Compound & Symmetry & Case & Functional & Remark & Average volume per atom [Å³ per atom] & observed \\
\hline
NaHg$_{2}$GaS$_{4}$ & I-42m & +2.25% equibiaxial strain in (001) & revTPSS & - & 24.9 & - \\
Ti$_{3}$VO$_{8}$ & C222 & - & PET-OMat-S (machine-learned potential) & - & 11.7 & - \\
Ga$_{4}$P$_{3}$N & Pm-3m & - & PET-OMat-S (machine-learned potential) & - & 15.5 & - \\
Sn$_{4}$Ge$_{2}$S$_{3}$Te$_{3}$ & P2/m & at a pressure of 3 GPa & PBEsol & - & 24.8 & - \\
Cd$_{2}$Mg$_{6}$S$_{5}$Te$_{3}$ & P3m1 & -0.5% equibiaxial strain in (0001) & HSE06 & - & 26.9 & - \\
Mo3ReS6Te2 & Cm & - & r2SCAN+D3(BJ) & - & 19.8 & - \\
Ag$_{3}$AlGa$_{2}$S$_{6}$ & P31c & under uniaxial strain of +2.4% in the [11-20] direction & PBEsol & - & 18.4 & - \\
hexagonal La2O3 & P-3m1 & - & PET-OMat-S (machine-learned potential) & - & 16.6 & La2O3 (Ia-3): volume 18.62 Å³/atom (diffraction) \\
ZnO & R3m & -3% biaxial strain in the (10-10) plane & HSE06 & - & 11.7 & unstrained ZnO (P63mc): volume 11.80 Å³/atom (diffraction) \\
Fe$_{5}$CoNi$_{2}$ & I4/mmm & - & MEAM (force field) & - & 11.6 & - \\
Hf$_{4}$Pd$_{3}$Au & Pm & - & PBEsol & - & 18.4 & - \\
TaMoW$_{2}$ & Fm-3m & - & PBEsol & - & 16.0 & - \\
Y$_{2}$FeAl$_{4}$Ge$_{2}$ & I4/mmm & - & SevenNet-0 (machine-learned potential) & - & 18.8 & - \\
Sr$_{2}$Zn$_{3}$Cd$_{5}$ & P-4m2 & - & r2SCAN & - & 24.2 & - \\
CdMn2Rh3 & P4/mmm & - & r2SCAN & - & 14.7 & - \\
C4H9NO2S & P-1 & - & rVV10 & doubtful: the cell isn't fully relaxed & 8.6 & volume 8.81 Å³/atom (175 K, diffraction) \\